DFT results

Q: What does r²SCAN give for KNaBeGeCl6 (R3) (+2% biaxial strain in the (0001) plane, other dimensions held)?
A: The theoretical bandgap energy is 4.68 eV.

Task: estimate the DSH result for Cs₃RbOI₂ (Immm).
Answer: theoretical bandgap energy 3.83 eV

Q: What does HSE06+D3(BJ) give for C₁₆H₁₀ZnN₄S₄ (C2)?
A: The theoretical bandgap energy is 3.60 eV.

Q: What does GGA-PBEsol give for RbBaAs (P-62m) (on the lattice of KBaAs)?
A: The theoretical bandgap energy is 0.23 eV.

Q: What does DFT-LDA give for ReB₃ (R3̄m) (biaxially strained by +1.5% in the (0001) plane)?
A: The theoretical bandgap energy is 0.00 eV.

Q: What does PBE0 give for KAg₃CdC₆N₆ (P312) (biaxially strained by +1.5% in the (0001) plane)?
A: The theoretical bandgap energy is 4.39 eV.

Q: What does GGA-PBEsol give for Cs₂MgI₄ (P2₁/m)?
A: The theoretical bandgap energy is 3.56 eV.

Q: What does rSCAN give for In₃GaP₄ (I4̄2m) (with the lattice vectors of In₃GaAs₄)?
A: The theoretical bandgap energy is 0.56 eV.
As measured, In0.75Ga0.25P (P63mc) has a band gap of 1.6 eV (nanostructure, 10 K, photoluminescence assigned to band-to-band emission).

Q: What does GGA-PBEsol give for Pd₅GaP (P4/mmm)?
A: The theoretical bandgap energy is 0.00 eV.

Task: estimate the HSE result for Na2CuBr4 (Cmmm) (remark: doubtful).
Answer: theoretical bandgap energy 1.39 eV

Q: What does HSE give for MoVTe₄ (P3̄m1) (biaxially strained by +2% in the (0001) plane)?
A: The theoretical bandgap energy is 0.00 eV.

Q: What does SCAN give for MgMoF₆ (Fm3̄m)?
A: The theoretical bandgap energy is 0.00 eV.